First-principles data

TlSbO2 [#82]
functional: HSE
theoretical band gap: 1.98 eV

HoScCF2 [P3m1]
functional: HSE
remark: 4f levels left out
theoretical band gap: 1.98 eV

BaBiO2Br [P4/nmm]
functional: HSE
theoretical band gap: 2.58 eV

LiCe3N3Te2 [#160]
functional: HSE
theoretical band gap: 1.01 eV

PaCF [#186]
functional: HSE
theoretical band gap: 1.45 eV

BiIO6 [#146]
functional: HSE
theoretical band gap: 2.34 eV

LiGaSi2N4 [#6]
functional: HSE
theoretical band gap: 3.73 eV

Li2OsO5 [#8]
functional: r2SCAN+rVV10
theoretical band gap: 1.46 eV

MgNbN2 [#12]
functional: r²SCAN
theoretical band gap: 0.00 eV

delafossite EuCuO2
functional: r²SCAN
theoretical band gap: 0.00 eV

TiPt3 [#139]
functional: GGA-PBE
theoretical band gap: 0.00 eV

LiMgHf2Sb2 [P-4m2]
functional: GGA-PBE
theoretical band gap: 0.00 eV

CaGaGeH [#156]
functional: HSE
theoretical band gap: 0.92 eV

GeSe [#44]
functional: rev-vdW-DF2
theoretical band gap: 0.14 eV
lab value: GeSe (Pnma): band gap = 1.2 eV (optical)

Cs2PdPt2S4 [#69]
functional: r2SCAN+rVV10
theoretical band gap: 1.40 eV

TlAlF4 [C2/c]
functional: DD-r2SCANH with spin-orbit coupling
theoretical band gap: 6.74 eV

Lu2PtH2 [#164]
functional: r²SCAN
theoretical band gap: 0.00 eV

Ag3PO4 [P-43n]
functional: DD-RSH-CAM with spin-orbit coupling
theoretical band gap: 3.09 eV

Li5Pt2 [#65]
functional: GGA-PBE
theoretical band gap: 0.00 eV

SrAlSi [P63/mmc]
functional: GGA-PBEsol
theoretical band gap: 0.00 eV
lab value: SrAlSi (phase not stated): band gap = 0 eV (a metal, no gap)

Ag3Sb [#59]
functional: r²SCAN
theoretical band gap: 0.00 eV
lab value: Ag3Sb (phase not stated): band gap = 0 eV (metallic, no gap)

PbFCl-type CaClF
functional: HSE
theoretical band gap: 7.26 eV

NaYO2 [#15], start: r²SCAN
functional: GW (G₀W₀@r2SCAN)
theoretical band gap: 6.82 eV

SrGa2B2O7 [Cmcm]
functional: r²SCAN
theoretical band gap: 4.85 eV